Crystal, Space group, System, Method, Result, experiment
hexagonal close-packed Ti, -, (10-10)-plane biaxial strain: -1.2%, DFT-r2SCAN, lowest optical phonon frequency at Γ (imaginary shown as negative) 145.9 cm⁻¹, -
Ti2PdTe3Se3, R3, -, rVV10, G_VRH 13.52 GPa; modulus of elasticity (Hill average) 35.68 GPa; stiffness matrix element C11 72.44 GPa; stiffness matrix element C12 27.74 GPa; stiffness matrix element C13 19.31 GPa; stiffness matrix element C33 37.61 GPa, -
Al4GaAs5, "I-4m2, #119", lattice fixed to that of GaAl4P5, r2SCAN0, calculated min. direct gap 2.911 eV, -
Au2LaSrP2, "P-3m1, #164", lattice fixed to that of SrLaPt2P2, DFT-r2SCAN, average distance from each atom to its closest neighbor 2.677 angstrom; ⟨d⟩ from the Au site to its 3 NNs 2.410 angstrom, -
AlGaB2P4, "Amm2, #38", (001)-plane biaxial strain: -2%, DFT-HSE06, volume 15.3 Å^3/atom, -
Ir2Rh2Cu, Cm, at 10 GPa, DFT-r2SCAN, longest Cu–X distance (X = first-shell neighbor) 2.658 angstrom; volume change -3.118 %, -
N, P63/mmc, -, rev-vdW-DF2, volume 21.5 Å^3/atom, -
Sr3SiO, Imma, -, MACE-MPA-0+D3(BJ) (machine-learned potential), volume 24.8 Å^3/atom, Sr3SiO (Pnma): volume = 25.54 Å³/atom (diffraction)